Calculated properties

Formula & Space group & Case & experimental value & Functional & Average volume per atom [Å³/atom] \\
\hline
cubic lead zirconate & - & - & PbZrO3 (Pbam): volume = 14.25 Å³/atom (300 K, diffraction) & r²SCAN & 14.3 \\
CdSSe$_{4}$ & Pmn2$_{1}$ & - & - & PBE+D3(BJ) & 31.0 \\
InBP2 & R3m & at 4.5 GPa & - & AM05 & 17.2 \\
Ti3W4 & Fmmm & -1.6% uniaxial strain along [001] & - & PBE & 16.3 \\